Computed values

We ran PBEsol on smithsonite (zinc carbonate) in R3̄c, #167 (in the unit cell of NiCO₃) and found that its directionally averaged hole effective mass (harmonic mean) is 1.607 m₀. We ran GFN1-xTB (tight binding) on trigonal Ga₃PAs₂ in P3m1, #156 (remark: without LO-TO splitting) and found that its ω_max(Γ) is 312 cm-1. We ran PBE on Sr3Ca3Au2ZnHg in Amm2 and found that its electronic DOS in a window of about ±0.2 eV centered on the Fermi energy is 0.577 states/eV per atom. When rhombohedral SnGeTe₂ in R3̄m, #166 ([11̄00]–[0001] shear strain: +2.25%) is calculated with PET-OMAD-S (machine-learned potential), the E_strained − E_unstrained is 2.225 meV/atom and the shear stress component is 1.117 GPa. When rhombohedral PbSnSeTe in R3m, #160 is calculated with rVV10, the formation enthalpy is -0.43 eV per atom. We ran PBEsol on rutile SnO2 in P42/mnm (-1.5% uniaxial strain along [001]) (remark: without LO-TO splitting) and found that its ω_max(Γ) is 736 cm-1. As measured, unstrained SnO2 (P42/mnm) has a highest zone-centre phonon of 781 cm⁻¹ (Raman). When a 2D form of GeSe (germanium selenide) (uniaxial strain εxx = +1.5%, x ∥ shortest lattice vector) is calculated with PBEsol, the lattice parameter a is 4.001 Å, the length of lattice vector b is 4.010 Å, the mean nearest-neighbor separation is 2.502 Å, the vertical distance between the top and bottom atoms is 2.651 Å, the shortest Se–neighbor distance in the first coordination shell is 2.502 Å and the distance from selenium to the furthest atom in its first coordination sphere is 2.690 Å. When AlBNSb in P-6m2 is calculated with PET-MAD-S 1.6+D3(BJ) (machine-learned potential), the atomic volume is 17.0 Å3/atom. We ran PBE on orthorhombic Ga₅AsSb₄ in Imm2, #44 (under uniaxial strain of +1.5% in the [100] direction, other dimensions fixed) and found that its E_strained − E_unstrained is 1.582 meV/atom and its uniaxial stress (tension positive) is 1.295 GPa. When tetragonal Cu (copper) in I4/mmm, #139 is calculated with AM05, the electronic DOS in a window of about ±0.2 eV centered on the Fermi energy is 0.310 states/eV per atom. We ran LDA on Eu2TiO4 in I4/mmm and found that its lattice parameter a is 3.824 Å, its unit cell dimension c is 12.04 Å, its D_calc is 7.842 g/cm³ and its mean nearest-neighbor separation is 2.047 Å. In the lab, it shows a = 3.883, c = 12.532 Å (K2NiF4 type). When rock-salt SnSb in Fm-3m is calculated with PET-OMAD-S (machine-learned potential), the bulk modulus B0 is 55 GPa. When orthorhombic Ge₂SSe in Pmn2₁, #31 (ε_biax = +2.4% in the (010) plane) is calculated with GW (G0W0@PBE), the calculated electronic band gap is 1.54 eV. Measurements on unstrained Ge2SSe (alloy, Pnma) find a band gap of 1.28 eV (optical absorption). When trigonal SnPdNiAu in P3m1, #156 (ε_biax = +2.4% in the (112̄0) plane) is calculated with PBEsol, the lattice parameter a is 4.020 Å, the unit cell dimension c is 5.256 Å, the D_calc is 11.25 g/cm³, the mean nearest-neighbor separation is 2.520 Å, the shortest Ni–neighbor distance in the first coordination shell is 2.492 Å and the distance from nickel to the furthest atom in its first coordination sphere is 2.670 Å. When a 2D form of HfSSe (strained +2% along both in-plane axes) is calculated with r²SCAN, the mean nearest-neighbor separation is 2.594 Å, the vertical distance between the top and bottom atoms is 3.200 Å, the shortest Se–neighbor distance in the first coordination shell is 2.671 Å and the distance from selenium to the furthest atom in its first coordination sphere is 2.698 Å. When Zn4SnSiO8 in F-43m is calculated with LDA, the calculated direct gap Eg,dir is 1.427 eV. We ran LDA on trigonal SnHfSe₄ in P3m1, #156 (at 1.5 GPa) and found that its calculated direct gap Eg,dir is 0.947 eV. When fluorite cadmium fluoride in Fm3̄m, #225 is calculated with PBE (remark: without LO-TO splitting), the ω_max(Γ) is 287 cm-1. As measured, it has a highest zone-centre phonon of 315 cm⁻¹ (300 K, Raman scattering). When hexagonal NbP (niobium phosphide) in P6₃/mmc, #194 is calculated with r²SCAN, the transverse elastic wave velocity in the polycrystal is 4.121 km/s and the Debye temperature (elastic) is 541.9 K. When trigonal NiCo₂Mo₂Si₄ in P3m1, #156 is calculated with revPBE, the electronic DOS in a window of about ±0.2 eV centered on the Fermi energy is 0.498 states/eV per atom. When rock-salt cadmium sulfide in Fm3̄m, #225 is calculated with PBEsol (remark: doubtful: it includes the strain energy of another functional's geometry), the E − EWZ is 84.63 meV/atom. We ran PET-OMAD-S (machine-learned potential) on monoclinic SnSi₁₁ in Cm, #8 (remark: without LO-TO splitting) and found that its ω_max(Γ) is 495 cm-1. When BaSrHgAs2 in P3m1 (+3% uniaxial strain along [1-100]) is calculated with PBE (remark: doubtful), the electronic DOS in a window of about ±0.2 eV centered on the Fermi energy is 0.108 states/eV per atom. We ran PBE+D3 on tetragonal PbGeC₂ in P4̄m2, #115 (-1% strain applied along the [110] axis) (remark: without LO-TO splitting) and found that its ω_max(Γ) is 623 cm-1. We ran PBEsol on NaNbS2 in P63/mmc and found that its lowest optical phonon frequency at Γ (imaginary shown as negative) is 54.44 cm-1 and its average electronic part of the relative permittivity is 11.14. When wurtzite magnesium selenide in P6₃mc, #186 is calculated with HSE06, the calculated electronic band gap is 3.66 eV. Experimentally, MgSe (zinc blende, F-43m) has a band gap of 4.05 eV (300 K). We ran PBEsol+U on rhombohedral AlGa₃Zn₂O₈ in R3̄m, #166 and found that its directionally averaged hole effective mass (harmonic mean) is 2.101 m₀. When trigonal BAl₃N₄ in P3m1, #156 is calculated with HSE06, the calculated direct gap Eg,dir is 5.525 eV. When CsKTeCl6 in F-43m (+3% biaxial strain in the (111) plane) is calculated with r2SCAN+D3(BJ), the calculated electronic band gap is 2.95 eV. When TiWAl6 in P4/mmm (-1.6% biaxial strain in the (001) plane) is calculated with PET-OMAD-S (machine-learned potential), the atomic volume is 14.7 Å3/atom. We ran PET-OMat-S (machine-learned potential) on rhombohedral GaIn₄Sb₅ in R3m, #160 and found that its formation enthalpy is -0.11 eV per atom. We ran PET-MAD-S 1.6 (machine-learned potential) on cubic PbSc₃C in Pm3̄m, #221 and found that its arithmetic mean of the Voigt and Reuss shear moduli is 68.83 GPa, its isotropic Young's modulus in the Voigt–Reuss–Hill (VRH) scheme is 164.8 GPa, its elastic tensor component C11 is 195.4 GPa, its elastic tensor component C12 is 38.23 GPa, its elastic tensor component C44 is 63.01 GPa and its VRH Poisson's ratio is 0.197.